When Ir3PtMn (R3m) (under 2.5 GPa pressure) is calculated with r2SCAN, the magnetic moment is 0.65 μB/atom.

When MnZn2WO6 (P1) (120° magnetic spiral) is calculated with HSE06, the magnetic moment is 0.00 μB/atom.

When Ni2Cu4Al (R3m) (-1.6% biaxial strain in the (0001) plane) is calculated with HSE06, the magnetic moment is 0.17 μB/atom.

When EuZnSbF (P4/nmm) is calculated with HSE03, the magnetic moment is 1.75 μB/atom.

When MnFe2Si (Fm-3m) (+3% (001) biaxial strain, out-of-plane dimension fixed) is calculated with r2SCAN (remark: doubtful: the run may have ended in a false, metastable or unconverged electronic or spin state), the magnetic moment is 1.49 μB/atom. As measured, unstrained MnFe2Si (Fm-3m) has a saturation moment per atom of 0.4625 μB (2 K, spontaneous magnetization).

When Mn2GeAl (P4/mmm) is calculated with optB86b-vdW, the magnetic moment is 0.64 μB/atom.

We ran PBEsol on Fe3Pt2 (I4/mmm) (on the lattice of Fe3Co2) (remark: doubtful) and found that its magnetic moment is 1.27 μB/atom.

When Pr2Zr2O5S2 (I4/mmm) (at 5 GPa) is calculated with r2SCAN, the magnetic moment is 0.36 μB/atom.

When ZnNi5 (P-62m) is calculated with r2SCAN, the magnetic moment is 0.44 μB/atom.

When MoTlOCl4 (C2) is calculated with r2SCAN+rVV10, the magnetic moment is 0.14 μB/atom.

We ran PBEsol+SOC on TiFe3Tl2 (P4/mmm) (remark: doubtful) and found that its magnetic moment is 0.97 μB/atom.

We ran LDA (VWN) on Co2Pt7 (P-31m) and found that its magnetic moment is 0.65 μB/atom.

We ran AM05 on FeAg2ZnO4 (P2/m) (uud state) and found that its magnetic moment is 0.08 μB/atom.

When Mn2CoPt (P4/mmm) is calculated with PBEsol, the magnetic moment is 2.19 μB/atom.

When K2NaUCl6 (Fm-3m) is calculated with SOGGA, the magnetic moment is 0.30 μB/atom.

When CrAg2 (Cmcm) is calculated with SOGGA (remark: not the ground state), the magnetic moment is 1.39 μB/atom.

When Co2PtPd (Pmmm) is calculated with PBEsol, the magnetic moment is 1.10 μB/atom.

We ran PBEsol on NiRhF6 (P-3) and found that its magnetic moment is 0.21 μB/atom.

We ran MS-B86bl on Gd2AgZn (P4/mmm) (+2% biaxial strain in the (001) plane, other dimensions held) and found that its magnetic moment is 3.75 μB/atom.

When Fe12Al3Ga (Imm2) (collinear AFM, moments changing sign from one (010) plane to the next) is calculated with HLE17, the magnetic moment is 0.00 μB/atom.

We ran PBEsol on NiSeO4 (Cmcm) (remark: not the ground state) and found that its magnetic moment is 0.33 μB/atom.

We ran PBE0 on Mn3FePb2F12 (C2) and found that its magnetic moment is 1.06 μB/atom.

We ran PBEsol on CoCu5Pd3 (Imm2) and found that its magnetic moment is 0.24 μB/atom.

When Mn6FeCo5 (Immm) is calculated with PBEsol, the magnetic moment is 1.91 μB/atom.